At the SevenNet-0 (machine-learned potential) level, In₂Al₂NAs₃ (Pm, #6) (-1.2% uniaxial strain along [100]) shows a V/N of 21.6 Å3/atom.
According to PBEsol, Ru₂P (diruthenium phosphide) (Fm3̄m, #225) has a V/N of 14.0 Å3/atom. Experiment gives Ru2P (Pnma) a volume of 13.09 Å³/atom (diffraction).